DFT results

With PET-OMat-S (machine-learned potential), we obtain for Co2PtRuSi4 (Pm) a formation enthalpy of -0.58 eV/atom.

Calculations on Mg1 O2 Zn1 (P-4m2) with DFT-LDA yield a unit-cell parameter a of 3.193 Å, a lattice constant c of 8.909 Å, a theoretical density of 4.448 g/cc and an average nearest-neighbour interatomic distance of 1.945 Å.

Calculations on Ge3 S2 Se3 Sn3 Te1 (Amm2) (at p = 1.5 GPa) with DFT (PBEsol) yield an atomic volume of 23.4 Å³ per atom.

Calculations on cubic perovskite strontium zirconium trioxide with PBE0 yield a calculated smallest direct gap of 6.049 eV.

With r2SCAN meta-GGA, we obtain for dichromium pentafluoride (C2/c) (remark: doubtful: it includes the strain energy of another functional's geometry) a formation enthalpy of -2.92 eV/atom.

With DFT (PBEsol), we obtain for Ba1 Ca1 Cu2 Si2 (Pmm2) a formation enthalpy of -0.30 eV/atom.

With r2SCAN meta-GGA, we obtain for Ti3Co3Ge2Si (P-6) (+1% biaxial strain in the (0001) plane) a calculated band gap of 0.00 eV.

With SevenNet-l3i5 (machine-learned potential), we obtain for As2 Ca1 Pd2 (I4/mmm) (+1% biaxial strain parallel to (001)) (remark: without LO-TO splitting) a highest Γ-point phonon frequency of 237 1/cm.

Calculations on Ge1 Si1 Ti2 (Pmmm) with r2SCAN meta-GGA yield a near-Fermi-level density of states (DOS, window half-width ≈ 0.2 eV) of 0.539 states/eV per atom and a mean Fermi velocity ⟨v_F⟩ of 3.963 10⁵ m/s.

With r2SCAN meta-GGA, we obtain for C1 Ca4 I4 (I4/mmm) an atomic volume of 29.8 Å³ per atom.

Calculations on Al1 As1 In2 P2 (P-3m1) with DFT-LDA yield a formation enthalpy of -0.14 eV/atom.

Calculations on Cd1 O2 Zn1 (P4/mmm) (+2.4% biaxial strain parallel to (100)) with r2SCAN meta-GGA yield a softest optical mode frequency at q = 0 (negative if unstable) of -155.2 1/cm.

Calculations on stannite copper cadmium tin selenide with r2SCAN meta-GGA yield an atomic volume of 24.6 Å³ per atom. Experimentally, it has a volume of 24.26 Å³/atom (diffraction).

Calculations on C2 Si1 Zr1 (P3m1) with DFT (PBEsol) yield a m_h* (harmonic average over directions) of 0.570 m_e.

Calculations on Al2 Bi1 P1 (R-3m) (+2.4% biaxial strain parallel to (0001)) with DFT (PBEsol) yield a N(E_F) of 0.416 states/eV per atom, a mean Fermi velocity ⟨v_F⟩ of 9.331 10⁵ m/s, a strain energy of 8.835 meV/atom and an average in-plane normal stress (+ tensile, − compressive) of 2.754 GPa.

With SCAN, we obtain for Se (Pmc21) (at 1.5 GPa) (remark: doubtful: it includes the strain energy of another functional's geometry) a relative enthalpy ΔH vs. the P3121 polymorph of 157.0 meV/atom.

With r2SCAN meta-GGA, we obtain for Li1 Na1 S4 Y2 (P1) (P1 ordering) an effective mass of electrons of 0.48 m_e.

Calculations on Co2 Ru1 Si6 (P-3m1) with PET-OMat-S (machine-learned potential) yield a softest optical mode frequency at q = 0 (negative if unstable) of 104.2 1/cm.

With SevenNet-l3i5 (machine-learned potential), we obtain for lanthanum orthoarsenate (Cmc21) (remark: without LO-TO splitting) a highest Γ-point phonon frequency of 763 1/cm.

With MACE-MPA-0 (machine-learned potential), we obtain for Ge1 N4 Pb1 Si1 (Pm) (remark: without LO-TO splitting) a highest Γ-point phonon frequency of 791 1/cm.

Calculations on fluorite-type cobalt disilicide with PET-MAD-S 1.6 (machine-learned potential) yield an atomic volume of 12.5 Å³ per atom. As measured, it has a volume of 12.87 Å³/atom (diffraction).

Calculations on Al1 As1 In4 Sb4 (R-3m) with r2SCAN meta-GGA yield a near-Fermi-level density of states (DOS, window half-width ≈ 0.2 eV) of 0.584 states/eV per atom.

Calculations on iron monoboride (I41/amd) (with the lattice vectors of MoB) with rev-vdW-DF2 yield a near-Fermi-level density of states (DOS, window half-width ≈ 0.2 eV) of 0.715 states/eV per atom, a spin polarization ratio near the Fermi energy of -31.35 % and a maximum spin magnetic moment on a single atom of 2.195 Bohr magnetons. Experimentally, unstrained FeB (Pnma) has an ordered moment of 1.1 μB (for Fe, 4 K, magnetisation).

With DFT (PBE), we obtain for Ba2 O6 Ti1 Zr1 (P4/mmm) (at p = 8 GPa) a calculated band gap of 1.98 eV. When Ba2 O6 Ti1 Zr1 (alloy, Pm-3m) at ambient pressure is measured, the band gap is 3.3 eV (diffuse reflectance).

Calculations on Al2 N3 Sc1 (Immm) with DFT (PBEsol) yield a calculated band gap of 1.26 eV.

Calculations on half-Heusler TiRuSb with AM05 yield a near-Fermi-level density of states (DOS, window half-width ≈ 0.2 eV) of 1.464 states/eV per atom and a mean Fermi velocity ⟨v_F⟩ of 2.287 10⁵ m/s.

With r2SCAN+D3(BJ), we obtain for In4 S3 Se3 (P2/m) (-1.5% biaxial strain parallel to (001)) a longest In–neighbour distance in the first coordination sphere of 2.887 Å and a (001) out-of-plane strain of 1.132 %.

With HSE06 hybrid DFT, we obtain for HfTiSnSiO8 (I-4m2) (at 12 GPa) a calculated band gap of 4.53 eV.

With HSE06@PBE, we obtain for CdI2-type MgBr2 (P-3m1) (+1% biaxial strain in the (0001) plane) a calculated band gap of 5.41 eV. As measured, unstrained MgBr2 (P-3m1) has a band gap of 8.2 eV.

Calculations on cubic lead(II) titanate (input space group Pmmm, No. 47) with DFT (PBE) yield a calculated band gap of 1.63 eV.

Calculations on As2 Bi1 Mg6 Sb1 (Aem2) with DFT (PBE) yield a calculated band gap of 0.00 eV.

With DFT (PBE), we obtain for C5 Mo2 Nb1 Ta2 (I4/mmm) a near-Fermi-level density of states (DOS, window half-width ≈ 0.2 eV) of 0.407 states/eV per atom.